Benchmark for Co3U2O8 (Pnnm)

Volume: expt.: 12.45 Å³/atom (diffraction) | calculated: r2SCAN+U 12.48 Å³/atom